Simulation summary

Task: estimate the r2SCAN's bands with HSE06's correction to the gap (with spin-orbit coupling) result for chalcopyrite copper gallium ditelluride (temperature: 300, doping: 20).
Answer: calculated band gap with SOC (negative for band overlap) 1.15 eV

Task: estimate the r2SCAN for the defects, against the other code's G0W0 band edges result for ilmenite-type ZnTiO3 [R-3].
Answer: p-type limit of EF − EV(G0W0) 2.22 eV and E_CBM(G0W0) − EF at the n-type doping limit 0.83 eV

Q: What does DFT-r2SCAN give for MgNd2O6Zr [P2_1/c] (remark: 4f levels left out)?
A: The calculated E_gap is 4.85 eV.

Q: What does a Pourbaix diagram (r2SCAN, with tabulated energies of ions and oxides) give for Ba2O6SrTe [R-3] (pH: 7)?
A: The ΔG_pbx (pH 7, 1.23 V) is 0.23 eV/atom, the dissolved plus gaseous atom fraction on an O- and H-free basis (pH = 7, E = 1.23 V) is 100 % and the volume ratio of oxygen-containing solid products to the parent phase at pH 7 and 1.23 V is 0.0.

Task: estimate the DFT-r2SCAN result for the (112) surface of IrNbSi [Pnma].
Answer: work function 4.69 eV

Task: estimate the DFT-r2SCAN result for Y2Co2In [P4/mbm].
Answer: density 6.62 g/cm³, crystal binding energy relative to isolated atoms 4.27 eV/atom and N(EF) 0.72 per eV per atom

Task: estimate the derived from HSE06, and from the study of self-trapping (r2SCAN, with the carrier's self-interaction removed), with any spin-orbit correction result for AlO (aluminum(II) oxide) [Pnnm].
Answer: calculated energy gap, corrected for any spin-orbit coupling, minus the depth of the self-trapped hole (STH) state measured from the VBM 1.94 eV

Q: What does r2SCAN+rVV10 give for K3SbSe4 (potassium tetraselenoantimonate) [I-43m]?
A: The volume is 31.2 A^3/atom.
Experimentally, K3SbSe4 (R3c) has a volume of 31.74 Å³/atom (diffraction).